Simulation summary

When As substituting for C (site 6 of 6) in TiSiC2 in P3m1 (1 in 18) is calculated with GGA-PBEsol, the lattice parameter along the a axis is 3.194 angstrom, the cell parameter along the c axis is 16.17 angstrom, the mean distance between the dopant and its 4 nearest neighbours is 2.437 angstrom and the ΔV_atom/V_atom is 2.847 %.
When PbCl2-type BaBr₂ is calculated with r2SCAN meta-GGA, the average volume per atom is 34.5 A^3/atom. Experimentally, it has a volume of 33.90 Å³/atom (diffraction).
We ran GGA-PBEsol on the (11-20) surface of In2GaSbAs2 in P3m1 (4.3 Å film) and found that its γ_surf is 0.38 J/m^2.
We ran GGA-PBEsol on an atomically thin sheet of Br6 Cl2 Ta3 (remark: doubtful) and found that its work function φ is 4.06 eV.
When the (010) surface of Sb4Se3Te3 in C2/m (8.3 Å film) is calculated with WC, the electron affinity (EA) is 3.99 eV.
When an atomically thin sheet of S1 Se1 Zr1 in P3̄m1 (2-layer stack) is calculated with revPBE, the electron affinity (EA) is 5.67 eV.
We ran LDA+SOC on an atomically thin sheet of Ga1 In1 Se2 in P6₃mc (4-layer stack) (remark: doubtful) and found that its electron affinity (EA) is 5.41 eV.
We ran GGA-PBEsol on a (010) film of Si2N2O (about 8 Å thick, with P for the outermost N) and found that its electron affinity (EA) is 4.01 eV.
We ran GGA-PBE on Bi_Ge (next to 4 Ge) in Ge1 Sn1 in P3m1 (1 out of 12) and found that its lattice parameter along the a axis is 4.458 angstrom, its cell parameter along the c axis is 10.82 angstrom, its mean distance between the dopant and its 4 nearest neighbours is 2.849 angstrom and its ΔV_atom/V_atom is 3.147 %.
When P_Se in a sheet of S1 Se1 Ti1 (1 out of 12) is calculated with GGA-PBE, the work function φ is 5.67 eV.
We ran HSE06@PBE on Y2SeTe2 in Amm2 and found that its calculated energy gap is 1.30 eV.
When In4P2AsSb in Amm2 is calculated with r2SCAN meta-GGA, the lattice parameter along the a axis is 4.322 angstrom, the b-axis length is 8.658 angstrom and the cell parameter along the c axis is 12.27 angstrom.
We ran r2SCAN meta-GGA on a Nb2 O5(010) slab in Pmmn (film 19.3 angstroms in thickness) and found that its IP is 6.09 eV. When Nb2 O5 (phase not stated) is measured, the ionisation energy is 7.79 eV.
We ran MACE-MPA-0 (machine-learned potential) on the (10-10) surface of Ge3Sn in P-3m1 (7.2 Å film, hydrogen-capped) and found that its E_surf with the bulk solid and H₂ molecules as reference states is 0.273 J/m^2.
When an O3 Sr1 Zr1(100) slab in Pnma (film 11.6 angstroms in thickness) is calculated with r2SCAN meta-GGA, the electron affinity (EA) is 1.99 eV.
We ran PBE+D3(BJ) on a sheet of Hf2ZrSe6 in C2/m (1 layer) and found that its IP is 5.48 eV.
We ran GGA-PBE on an As1 Bi1 Lu1 Y1(112̄0) slab in R3m (film 4.2 angstroms in thickness) and found that its γ_surf is 0.84 J/m^2.
We ran GGA-PBE on a (11-20) film of NaCrSe2 (about 8 Å thick (on the ordered crystal's own axes), with Cu for the outermost Na) and found that its net magnetization is 0.75 μ_B/atom.
When a Ba1 Ca1 O6 Zr2(100) slab in Imm2 (film 11.8 angstroms in thickness) is calculated with GGA-PBE (remark: doubtful: the cells may differ in a second way, such as a distortion that only some of them made, so their differences needn't come from the stated change), the γ_surf is 0.92 J/m^2.
We ran GGA-PBE on a C38-type MnAlGe(100) slab (film 9.6 angstroms in thickness) and found that its work function φ is 4.54 eV.
When an atomically thin sheet of Bi1 Sb1 Te3 is calculated with HSE06@PBE, the IP is 5.29 eV.
When an atomically thin sheet of Nb1 S1 Se1 in P6₃mc (layer count 1) is calculated with GGA-PBE, the calculated energy gap is 0.00 eV.
When V_Te× (4-fold site) in Ag1 Cr1 Te2 in R3m (28-atom simulation cell) is calculated with GGA-PBE, the net magnetic moment of the simulation cell (spin only) is 23 Bohr magnetons and the max. atomic spin moment ms is 3.355 Bohr magnetons.
When a Nb1 O4 V1(100) slab in Imm2 (film 7.9 angstroms in thickness) is calculated with RPBE (remark: doubtful: it includes the strain energy of another functional's geometry), the γ_surf is 0.34 J/m^2.